First-principles data

Calculations on NbVN2 (Cm, No. 8) with DFT-PBEsol yield a volume per atom of 9.6 Å3/atom.
With DFT (LDA), we obtain for SnMgS2 (P-6m2, No. 187) a volume per atom of 27.4 Å3/atom.
Calculations on HfZrAs4 (Pmn21) (-1.5% biaxial strain in the (100) plane) with DFT (LDA) yield a volume per atom of 17.8 Å3/atom.
Calculations on AlB2N2P (P3m1, No. 156) with MACE-MPA-0 (machine-learned potential) yield a volume per atom of 9.4 Å3/atom.
Calculations on ordered Ga0.5In0.5As0.25Sb0.75 (Pm, No. 6) with DFT-PBEsol yield a volume per atom of 30.0 Å3/atom.
With DFT-r2SCAN, we obtain for YPb3 (Pm-3m) a volume per atom of 28.7 Å3/atom. As measured, it has a volume of 27.89 Å³/atom (diffraction).
With DFT (LDA), we obtain for InAl4Sb5 (Cm) a volume per atom of 29.7 Å3/atom.
With PET-MAD-S 1.6 (machine-learned potential), we obtain for ordered BaZr0.5Ti0.5O3 (P4/mmm, No. 123) (+1% biaxial strain in the (110) plane) a volume per atom of 14.0 Å3/atom.